HSE06 run on B2 SrS, pressurized to 1.5 GPa finished: theoretical band gap = 2.67 eV; vs experiment: SrS (Fm-3m) at ambient pressure: band gap 4.1 eV
PBEsol run on TiZrMg2O6 [R3, no. 146], +2.4% biaxial (11-20) strain at constant perpendicular cell length finished: hole effective mass (harmonic mean over directions) = 1.941 m0, strain energy = 13.16 meV/atom, mean in-plane stress (negative in compression) = 8.118 GPa